Calculated properties

| Formula | Symmetry | System | measured | Functional | Remark | Result |
|---|---|---|---|---|---|---|
| GaAl3As3Sb | Amm2 | - | - | LAK | - | electron effective mass 0.10 m_0 |
| CaIr2B2 | Fddd | - | - | r2SCAN meta-GGA | - | heat of formation -0.8 eV/atom |
| Hf3Sn | Pm-3n | - | - | HSEsol | - | theoretical bandgap 0.0 eV |
| K2GaScO4 | P2/m | - | - | DFT (PBEsol) | - | cell volume per atom 13 Å³ per atom |
| TaNbCr4 | F-43m | - | - | MS-B86bl | - | heat of formation 0.0 eV/atom |
| ZrO | P4/nmm | - | - | r2SCAN meta-GGA | - | lowest zone-center optical phonon frequency (negative if imaginary) 166.2 cm^-1 |
| MgIr2In | Fm-3m | - | - | DFT (PBEsol) | - | heat of formation -0.2 eV/atom |
| LaPd2Ga | P63/mmc | in the ScPd2Ga lattice | - | DFT (PBEsol) | - | phonon contribution to the basal-plane electrical resistivity at 300 K 13.09 micro-ohm cm; c-axis electron-phonon resistivity at 300 K 30.07 micro-ohm cm; electron-phonon coupling parameter 0.368; electron mean free path at 300 K 7.946 nm |
| Ba2FeTaO6 | Fm-3m | - | - | PBEsol+DMFT | not the ground state | maximum PM-phase persistent d-shell moment 4.714 μB; maximum instantaneous local moment of a d shell 4.740 μB |
| Ba2Mg3CdGe4 | C222 | - | - | DFT (PBEsol) | - | mean density of states in a window of roughly ±0.4 eV centred on E_F 0.352 states/eV per atom; shear modulus (VRH average) 32.42 GPa; VRH Young's modulus 79.69 GPa; frequency of the highest optical mode at Γ in the computed cell 264.1 cm^-1; enthalpy of mixing ΔH_mix from the I4/mmm end members BaMg2Ge2 and BaCd2Ge2 -8.672 meV/atom; Voigt-Reuss-Hill Poisson ratio ν_VRH 0.229 |
| GdIr2Si2 | I4/mmm | -2% biaxial strain in the (001) plane | - | r2SCAN meta-GGA | - | magnetization M 0.0 μB/atom |
| TaNi6Sn | P4/mmm | - | - | DFT (PBEsol) | without LO-TO splitting | ω_max(Γ) 262 cm^-1 |
| Nb2W2MoC5 | P3m1 | - | - | rSCAN | - | heat of formation -0.2 eV/atom |
| Sn2S3 | C2/m | - | Sn2S3 (Pnma): band gap 1.15 eV (powder, optical measurement) | SCAN | - | theoretical bandgap 0.0 eV |
| LaFeCoP2 | I-4m2 | - | - | DFT (PBEsol) | without LO-TO splitting | ω_max(Γ) 419 cm^-1 |
| VTiSiC3 | P3m1 | - | - | HSE06 hybrid DFT | - | heat of formation -0.1 eV/atom |